First-principles data

Rb2S (Pnma, orthorhombic)
functional: rSCAN
remark: doubtful: it includes the strain energy of another functional's geometry
energy relative to the Fm-3m structure: 15.78 meV/atom

O6Pb2TaY (Amm2, orthorhombic), +4.5% uniaxial strain along [010]
functional: PBE
mean electron mass: 0.47 electron masses

ordered PdNiGe0.5Si1.5 (Pm, monoclinic), +1% biaxial strain in the (001) plane
functional: AM05
volume: 13.7 Å³ per atom

S2SeZn3 (Cm, monoclinic), Cm order
functional: PET-OMAD-S (machine-learned potential)
volume: 20.2 Å³ per atom

ordered Sc0.5In0.5N (R-3m, rhombohedral)
functional: r²SCAN
lowest optical phonon at the zone centre (negative if imaginary): 137.5 cm⁻¹

Hg6SSe5 (R3)
functional: SevenNet-l3i5 (machine-learned potential)
remark: without LO-TO splitting
top optical phonon: 221 cm⁻¹

MoSi6W2 (C222, orthorhombic), +0.5% uniaxial strain along [001]
functional: PBE
energy relative to the unstrained cell: 0.337 meV/atom
uniaxial stress, positive in tension: 1.656 GPa

Cl4Hf (P2/c, monoclinic), +0.5% uniaxial strain along [001]
functional: PBE+D3(BJ)
mean electron mass: 2.68 electron masses

CuN2RbSc (P-4m2, tetragonal)
functional: PBE
density of states within about 0.2 eV of the Fermi level: 0.523 states/eV per atom
spin polarisation near the Fermi level: 22.75 %
largest spin moment on one atom: 0.222 μB

As5B3Sc2 (Fmm2, orthorhombic), at 0.5 GPa
functional: rev-vdW-DF2
density of states within about 0.2 eV of the Fermi level: 0.358 states/eV per atom

spinel Fe2O4Zn
functional: PBE+U
largest spin moment on one atom: 4.300 μB
experiment: ordered moment 4 μB (for Fe, 4.2 K)

O8Sc2TaV (I-4, tetragonal), -2% biaxial strain in the (001) plane
functional: PBEsol
volume: 10.3 Å³ per atom

Bi3SbSe3Te3 (Cm), +2% biaxial strain in the (001) plane
functional: MACE-MPA-0 (machine-learned potential)
energy relative to the unstrained cell: 2.424 meV/atom
mean in-plane stress, positive in tension: 0.502 GPa

rutile GeO2 (P42/mnm)
functional: PBE
elastic constant C33: 501.7 GPa
elastic constant C44: 130.3 GPa
Poisson's ratio (Hill average): 0.248
longitudinal speed of sound in a polycrystal: 7.857 km/s
transverse speed of sound in a polycrystal: 4.551 km/s
elastic Debye temperature: 703.9 K
experiment: C33 599.4 GPa (rutile structure, 298 K), C44 161.5 GPa (single crystal, ultrasonics), Poisson's ratio 0.26 (tetragonal), longitudinal speed of sound 8.56 km/s (rutile, 298 K), transverse speed of sound 4.85 km/s (rutile, polycrystal), Debye temperature 773.3 K (rutile, 293 K, from elastic constants, Hill average of single-crystal elastic constants, ultrasonic pulse)

AuS2Sb (C2/m, monoclinic)
functional: PBE
energy of formation: 0.00 eV per atom

ordered ZnGeAs0.5P1.5 (C2, monoclinic), at 4.5 GPa
functional: PBE+D3
mean electron mass: 0.37 electron masses

ordered Sn0.25Si0.75 (Cm, monoclinic), on the lattice of GeSi3
functional: PBEsol
density of states within about 0.4 eV of the Fermi level: 0.183 states/eV per atom

ordered Ta0.5Nb0.5C (P-6, hexagonal), +3% biaxial strain in the (0001) plane
functional: r²SCAN+rVV10
density of states within about 0.4 eV of the Fermi level: 0.502 states/eV per atom

ZrSiO4 (Cmmm)
functional: GW (G0W0 from PBEsol)
calculated band gap: 3.21 eV
experiment: ZrSiO4 (phase not stated): band gap 6.5 eV (approximate)

ordered Sn0.25Ge0.5Si0.25O2 (Cmmm, orthorhombic)
functional: MACE-MPA-0 (machine-learned potential)
volume: 9.9 Å³ per atom

Co3Cu3Fe2 (P4mm, tetragonal), +1.2% biaxial strain in the (001) plane
functional: PBE
lattice constant a: 3.668 Å
lattice constant c: 6.915 Å
density: 8.551 g/cm³
mean distance to the nearest neighbour: 2.473 Å
shortest distance from Cu to its first shell of neighbours: 2.518 Å
longest distance from Cu to its first shell of neighbours: 2.626 Å

O9Pb3Ti2Zr (Pmm2, orthorhombic), +2% biaxial strain in the (001) plane
functional: GLLB-SC
remark: doubtful
hole mass (harmonic mean over directions): 0.664 m_e

In3Ga2AlN6 (P3m1)
functional: PBEsol
lattice constant a: 3.338 Å
lattice constant c: 16.45 Å
density: 6.222 g/cm³
mean distance to the nearest neighbour: 1.991 Å
shortest distance from N to its first shell of neighbours: 1.868 Å
longest distance from N to its first shell of neighbours: 2.180 Å

ZrSi2 (Cmcm)
functional: r²SCAN
density of states within about 0.2 eV of the Fermi level: 0.215 states/eV per atom